Crystal	Symmetry	Functional	ΔE_f [eV/atom]	lab value
MnGa4	Im-3m	hybrid DFT (HSE06)	0.0	-
BiVO2(SeO3)2	P2_1/c	MS2	-1.4	-
IrAs3	Im-3	r2SCAN+rVV10, corrected for spin-orbit coupling	-0.5	-
Cr7C3	Pnma	DFT (r2SCAN)	0.1	formation enthalpy -149.2 kJ/mol (298 K, adiabatic oxygen combustion calorimetry)
La3Te4	I-43d	optB88-vdW	-1.7	-
cotunnite-type SnCl2	-	r2SCANh	-1.1	formation enthalpy -325.1 kJ/mol (298 K, tabulated standard enthalpy of formation)
Ba2In2Se5	Pbca	r2SCAN+D4	-1.5	-
NbCo3	P63mc	DFT (PBE)	-0.1	NbCo3 (phase not stated): formation enthalpy -14.1 kcal/mol, or -0.153 eV/atom (298 K)
MoPt2-type VPt2	-	DFT (PBE)	-0.6	formation enthalpy -111.6 kJ/mol, or -0.3856 eV/atom (direct synthesis calorimetry at 1473 K)
bowieite (Rh2S3)	-	PET-OMat (a learned potential that was trained on PBE), at its own relaxed structure and not DFT's	-0.5	formation enthalpy -260 kJ/mol (298 K, thermochemical tables)
ZnS2	Pa-3	revPBE	-0.3	-
gamma-CuTi-type ZrAg	-	r2SCAN+rVV10	-0.1	-
Ni2In-type MnPtGa	-	SCAN	-0.7	-
MgBr2	P-3m1	BEEF-vdW, with its ensemble's spread	-1.5	formation enthalpy -524.2 kJ/mol (powder, 298 K, solution calorimetry)
Co2VGa	Fm-3m	DFT (PBE)	-0.3	formation enthalpy -113 kJ/mol, or -0.294 eV per atom (at 298 K, by direct synthesis calorimetry)
C15 ZrFe2	-	BEEF-vdW	-0.3	formation enthalpy -75 kJ/mol (give or take 0.021, at 298 K, from a review of thermodynamic studies)